When Zn2CuO3 (space group P2/m, monoclinic) is calculated with DFT (r2SCAN), the volumetric mass density is 5.96 g/cm^3, the formation energy with respect to competing phases is 101 meV per atom and the E_coh per atom is 3.81 eV/atom. When Al2Mn3Si4 (space group Cmcm, orthorhombic) is calculated with DFT (r2SCAN), the V/N is 12.9 Å³ per atom. When sodium hexafluoroniobate (space group Fm-3m, cubic) is calculated with hybrid DFT (HSE06), the B (HSE06) is 23 GPa, the shear modulus calculated with the HSE06 hybrid functional is 10 GPa and the Young's modulus calculated with HSE06 is 27 GPa. Experimentally, it has a bulk modulus of 14.6 GPa (high-pressure powder diffraction). When Hf2PbO2 (space group I4/mmm, tetragonal) is calculated with DFT (r2SCAN), the formation energy is -2.20 eV/atom. We ran hybrid DFT (HSE06) on Sc2MgON2 (space group P21/m, monoclinic) and found that its computed band-gap energy is 2.39 eV. When TiFe2Zn (space group Fm-3m) (j: 1.0, double counting: fixed, bands: r2scan, kelvin: 600) is calculated with r2SCAN+DMFT at 600 K with J = 1 eV and a fixed double counting, paramagnetic, the band gap of the paramagnetic state from DMFT is 0.0 eV, the maximum single-axis long-lived local moment of the paramagnetic phase from DMFT is 0.99 Bohr magnetons and the largest instantaneous local magnetic moment along one axis from DMFT is 2.01 Bohr magnetons. When LiHgGa3Sb4 (space group P-43m) is calculated with r2SCAN+rVV10, the V/N is 27.4 Å³ per atom. We ran r2SCAN+U on VNiCl6 (space group R3, rhombohedral) and found that its computed band-gap energy is 1.05 eV. We ran PBEsol+DMFT at 600 K with a fixed double counting, paramagnetic on TiCrGe (space group Pnma) (double counting: fixed, bands: pbesol, kelvin: 600) and found that its band gap of the paramagnetic state from DMFT is 0.0 eV, its DMFT mass enhancement is 1.63, its Sommerfeld coefficient γ per formula unit from DMFT is 9.7 mJ/(mol K²), its long-lived local magnetic moment (DMFT) is 0.85 Bohr magnetons and its equal-time local moment from DMFT is 2.26 Bohr magnetons. We ran DFT (r2SCAN) on Ruddlesden-Popper Mo2Sr3O7 (space group I4/mmm, tetragonal) and found that its highest magnetic moment on any atom is 0.82 Bohr magnetons, its net magnetization is 0.00 T, its modulus of the electron spin polarization P(E_F) is 0.00 % and its magnetic energy difference ΔE = E_other − E_FM (lowest-energy other order) is -135 meV per magnetic atom. When Cr3MoMg2C2 (space group P63/mmc, hexagonal) (double counting: fixed, bands: pbesol, kelvin: 600) is calculated with PBEsol+DMFT at 600 K with a fixed double counting, paramagnetic, the band gap of the paramagnetic state from DMFT is 0.0 eV, the DMFT mass enhancement is 1.88, the Sommerfeld coefficient γ per formula unit from DMFT is 48.1 mJ/(mol K²), the maximum single-axis long-lived local moment of the paramagnetic phase from DMFT is 0.99 Bohr magnetons and the largest instantaneous local magnetic moment along one axis from DMFT is 2.27 Bohr magnetons. We ran DFT (r2SCAN) on SnSr3OSe4 (space group Pa-3, cubic) and found that its volumetric mass density is 4.88 g/cm^3, its formation energy with respect to competing phases is 29 meV per atom and its E_coh per atom is 4.34 eV/atom.